crystal & symmetry & system & experiment & theory & remark & top optical phonon [cm⁻¹] \\
\hline
ordered CdS$_{0.5}$Se$_{0.5}$ & R3m, #160 & +1.5% (0001) biaxial strain & - & Stillinger-Weber (force field) & without LO-TO splitting & 356 \\
TaSnS2 & P63/mmc & - & - & PBEsol & without LO-TO splitting & 399 \\
t-hafnium oxide & - & under +4.5% shear between [100] and [001] & unstrained HfO2 (monoclinic, P21/c): highest zone-centre phonon = 774 cm⁻¹ (highest Raman-active mode, Raman spectroscopy) & PET-OMAD-S (machine-learned potential) & without LO-TO splitting & 660 \\
B11 ZrAg & P4/nmm, #129 & -1% (100) biaxial strain & - & r2SCAN & without LO-TO splitting & 214 \\
HgZn$_5$STe$_5$ & P3m1, #156 & - & - & PBEsol & without LO-TO splitting & 308 \\
ordered AlAs$_{0.8}$Sb$_{0.2}$ & I$\bar{4}$m2, #119 & -0.5% (001) biaxial strain & - & PBEsol & without LO-TO splitting & 377 \\
Hg$_6$S$_4$SeTe & P3m1, #156 & - & - & MACE-MPA-0 (machine-learned potential) & without LO-TO splitting & 248 \\
Ga4TeSeS2 & P3m1, no. 156 & ε_[1-100] = -1%, uniaxial & - & PBE+D3(BJ) & without LO-TO splitting & 336 \\
TiVN2 & Pmm2 & - & - & SevenNet-l3i5 (machine-learned potential) & without LO-TO splitting & 653 \\
YScN$_2$ & P4/mmm, #123 & -4.5% strain applied along the [100] axis & - & r2SCAN & without LO-TO splitting & 524 \\
Sc2V2CoCu & P4/mmm & - & - & PET-OMat-S (machine-learned potential) & without LO-TO splitting & 239 \\
SnPtS$_4$ & C2/m, #12 & +1.5% (001) biaxial strain & - & PBE+D3(BJ) & without LO-TO splitting & 329 \\
6H-barium titanate & - & +2% strain applied along the [1$\bar{1}$00] axis & unstrained BaTiO3 (tetragonal perovskite, P4mm): highest zone-centre phonon = 520 cm⁻¹ (powder, 300 K, Raman spectroscopy) & PBE & without LO-TO splitting & 730 \\
GaBNP & P3m1 & - & - & MACE-MPA-0 (machine-learned potential) & without LO-TO splitting & 594 \\
wurtzite Si$_{0.5}$Ge$_{0.5}$ & - & +2% (0001) biaxial strain & Si0.5Ge0.5 (diamond-type random alloy, Fd-3m): highest zone-centre phonon = 490 cm⁻¹ (film, 300 K, Raman scattering) & PET-OMat-S (machine-learned potential) & without LO-TO splitting & 385 \\
Os & P63/mmc & - & - & LDA & without LO-TO splitting & 225 \\
Ba2TiFeO6 & P4/mmm & - & - & PET-OMat-S (machine-learned potential) & without LO-TO splitting & 481 \\
zinc-blende MnSe & F-43m & - & - & MACE-MPA-0 (machine-learned potential) & not the ground state; without LO-TO splitting & 178 \\
TiTa$_2$ & Fd$\bar{3}$m, #227 & same cell size and shape as HfTa$_2$ & - & PBEsol & without LO-TO splitting & 238 \\
K$_4$ZnBiAs & R3m, #160 & +1% equibiaxial strain in (10$\bar{1}$0), other strain components zero & - & PET-OMAD-S (machine-learned potential) & without LO-TO splitting & 297 \\
ThTe2 & Pnma & - & - & r2SCAN & without LO-TO splitting & 151 \\
ordered AlP$_{0.25}$As$_{0.75}$ & Cm, #8 & - & - & GFN1-xTB (tight binding) & without LO-TO splitting & 402 \\
BaCaOS & R3m, #160 & - & - & PBE & without LO-TO splitting & 313 \\
La$_2$ScAlO$_6$ & P$\bar{6}$m2, #187 & - & - & MACE-MPA-0 (machine-learned potential) & without LO-TO splitting & 819 \\